## Cd4BeSeTe4 (I-4m2)
HSE results
V/N: 31.2 A^3/atom

## tetragonal BaAuSi2Ge (I4mm, #107)
r²SCAN results
V/N: 21.5 A^3/atom

## orthorhombic InGa2Al3As6 (Pmm2, #25)
GGA-PBEsol results
V/N: 23.6 A^3/atom

## SnSi5 (P3m1), +1.5% biaxial strain in the (0001) plane
GGA-PBEsol results
V/N: 22.7 A^3/atom

## monoclinic Pd8SnGe (C2/m, #12)
HSE results
V/N: 16.6 A^3/atom

## orthorhombic Ca3SnF2 (Cmcm, #63), (001)-plane biaxial strain: +0.8%
PET-MAD-S 1.6 (machine-learned potential) results
V/N: 23.4 A^3/atom

## tetragonal NiAl4Pb (P4/mmm, #123)
GGA-PBEsol results
V/N: 19.1 A^3/atom

## monoclinic In2Al2N3Sb (Cm, #8)
HISS+SOC results
V/N: 16.4 A^3/atom

## HfSi2GeO8 (Cmm2)
MACE-MPA-0 (machine-learned potential) results
V/N: 9.5 A^3/atom

## Ti2VNi (P4/mmm)
GGA-PBEsol results
V/N: 13.8 A^3/atom

## monoclinic Zn5S2SeTe2 (Cm, #8)
PBEsol+D3(BJ) results
V/N: 22.9 A^3/atom

## trigonal Mo3TiC2Ge2 (P3m1, #156)
PET-OMat-S (machine-learned potential) results
V/N: 13.3 A^3/atom

## MgCdHg2S4 (Cm)
GGA-PBEsol results
V/N: 24.4 A^3/atom

## Rh2Bi2SeS (P21)
r2SCAN+SOC results
V/N: 20.5 A^3/atom

## L12 TiIr3, (001)-plane biaxial strain: +1%
GGA-PBEsol results
V/N: 14.2 A^3/atom
measured: unstrained TiIr3 (Pm-3m): volume = 14.36 Å³/atom (diffraction)

## CdCN2 (R-3m)
GGA-PBEsol results
V/N: 13.1 A^3/atom
measured: volume = 13.10 Å³/atom (diffraction)

## Pt (platinum)
MS-B86bl results
V/N: 14.9 A^3/atom
measured: volume = 15.09 Å³/atom (diffraction)

## trigonal Sn3Se4Te2 (P-3m1, #164)
rVV10 results
V/N: 28.8 A^3/atom

## trigonal GaB2N2Sb (P3m1, #156)
DFT-LDA results
V/N: 12.1 A^3/atom

## monoclinic InSe (indium(II) selenide) (C2/m, #12), (100)-plane biaxial strain: -1.5%
PET-MAD-S 1.6+D3(BJ) (machine-learned potential) results
remark: doubtful: it relaxed to a cell whose proportions differ from the given one's by over 8%
V/N: 26.2 A^3/atom

## cubic RbK2P (Fm-3m, #225)
GGA-PBEsol results
V/N: 30.9 A^3/atom

## tellurobismuthite (bismuth(III) telluride), at 6 GPa
DFT-LDA results
V/N: 29.6 A^3/atom
measured: Bi2Te3 (R-3m) at ambient pressure: volume = 33.95 Å³/atom (diffraction)

## monoclinic La3GeSe2 (C2/m, #12)
BEEF-vdW results
V/N: 29.8 A^3/atom

## triclinic Zn2SnSiSbAs3 (P1, #1)
HSE results
V/N: 25.0 A^3/atom

## monoclinic SrLaO4 (Cm, #8), (100)-plane biaxial strain: +2.25%
GGA-PBEsol results
V/N: 16.1 A^3/atom

## In5ScN6 (P31m)
PET-OMat-S (machine-learned potential) results
V/N: 15.8 A^3/atom

## cubic ScNi4Au (F-43m, #216), uniaxial [111] strain of +1.2%
PET-MAD-S 1.6 (machine-learned potential) results
V/N: 12.9 A^3/atom

## tetragonal Cu2InGaTe4 (I-42m, #121)
GGA-PBEsol results
V/N: 28.1 A^3/atom

## tetragonal Hf2GaBi3 (P-4m2, #115), (001)-plane biaxial strain: -4.5%
r2SCAN+SOC results
V/N: 22.6 A^3/atom

## tetragonal TiTaPtAl5 (P4/mmm, #123)
GGA-PBEsol results
V/N: 15.4 A^3/atom

## chalcopyrite ZGP (I-42d, #122), (110)-plane biaxial strain: -1%
SevenNet-0 (machine-learned potential) results
V/N: 20.3 A^3/atom
measured: unstrained ZnGeP2 (I-42d): volume = 20.05 Å³/atom (diffraction)

## orthorhombic Zn3TaVO8 (Cmc2_1, #36)
HSE results
V/N: 11.8 A^3/atom